Q: What does the RPA on the volume (on PBEsol's orbitals) give for Ruddlesden-Popper ZrBa₂O₄ in I4/mmm, No. 139?
A: The volume in the random-phase approximation is 16.88 Å^3/atom.
In the lab, ZrBa2O4 (I4/mmm) shows a volume of 17.16 Å³/atom (diffraction).

Q: What does r2SCAN meta-GGA give for AcPtSb in P213?
A: The density is 10.33 g/cm³, the energy above the convex hull of competing phases is 112 meV/atom and the cohesive energy (E_coh) is 5.13 eV/atom.

Task: estimate the DD-r2SCANH with spin-orbit coupling result for antifluorite lithium telluride in Fm-3m, No. 225.
Answer: calculated bandgap 3.67 eV

Q: What does r2SCAN meta-GGA give for Zn₂Fe₈C in Cmmm, No. 65?
A: The density is 7.77 g/cm³, the cohesive energy (E_coh) is 4.28 eV/atom and the DOS at E_F is 0.539 per eV per atom.

Task: estimate the r2SCAN meta-GGA result for IrRhTe₄ in P-3m1, No. 164 (remark: the crystal is unstable).
Answer: exothermicity of the O₂ uptake reaction 2.84 eV per molecule

Task: estimate the r2SCAN meta-GGA result for Ti₃Li₄Cl₈ in R3m, No. 160.
Answer: net spin moment 0.00 μB/atom

Task: estimate the r2SCAN+rVV10 result for Zr₂N in P4₂/mnm, No. 136.
Answer: enthalpy of formation -1.43 eV/atom

Q: What does HSE06 hybrid DFT give for TlOCl in R-3m?
A: The calculated bandgap is 1.71 eV.

Task: estimate the r2SCAN meta-GGA result for Ni₃Co₅ in P6₃/mmc, No. 194.
Answer: net spin moment 1.43 μB/atom

Q: What does r2SCAN meta-GGA give for Pd₄Gd in I4/m, No. 87 (remark: the magnetic order is undecided)?
A: The highest magnetic moment on any atom is 7.03 μ_B, the saturation magnetisation μ_0M_s is 0.97 T, the magnitude of the spin polarization at the Fermi level is 10 % and the lowest energy among non-FM spin configurations, referenced to FM is 3 meV per magnetic atom.

Q: What does r2SCAN+rVV10 give for ReTa₅Se₃ in Pmmn, No. 59?
A: The net spin moment is 0.00 μB/atom.

Task: estimate the DFT (PBE) result for AlThTe in I4/mmm.
Answer: enthalpy of formation -0.71 eV/atom

Q: What does r2SCAN+U give for FeCoCa₂O₆ in P2₁/c, No. 14?
A: The density is 4.54 g/cm³ and the DOS at E_F is 0.019 per eV per atom.

Task: estimate the r2SCANh result for ordered Hf₀.₇₅Ti₀.₂₅O₂ in P1, No. 1.
Answer: volume 11.2 Å^3/atom

Task: estimate the r2SCAN+U result for Fe₇Ca₂O₁₁ in P-1, No. 2.
Answer: density 5.06 g/cm³ and energy above the convex hull of competing phases 20 meV/atom

Task: estimate the HSEsol result for Al2TeS2 in R3m.
Answer: calculated bandgap 2.18 eV

Q: What does r2SCAN meta-GGA give for rubidium lead fluoride (RbPbF₃) in Pna2₁, No. 33?
A: The density is 5.67 g/cm³ and the cohesive energy (E_coh) is 3.93 eV/atom.

Q: What does r2SCAN meta-GGA give for RhCsF₇ in C2/m, No. 12?
A: The enthalpy of formation is -1.79 eV/atom.

Task: estimate the r2SCAN meta-GGA result for WCa₂PN₅ in Ima2, No. 46.
Answer: volume 11.9 Å^3/atom

Q: What does r2SCAN meta-GGA give for V₂CdCs₂O₆Cl₂ in Cm, No. 8?
A: The net spin moment is 0.00 μB/atom.

Task: estimate the r2SCAN meta-GGA result for KMoF4 in C2.
Answer: highest magnetic moment on any atom 1.18 μ_B, saturation magnetisation μ_0M_s 0.00 T and lowest energy among non-FM spin configurations, referenced to FM -179 meV per magnetic atom

Task: estimate the r2SCAN+rVV10 result for CuThAsO in P4/nmm, No. 129.
Answer: net spin moment 0.00 μB/atom

Q: What does r2SCAN meta-GGA give for Pt₂HfY in Pmmn, No. 59?
A: The enthalpy of formation is -1.24 eV/atom.

Q: What does r2SCAN meta-GGA give for B82 InNi₂?
A: The volume is 13.6 Å^3/atom.
As measured, it has a volume of 12.97 Å³/atom (diffraction).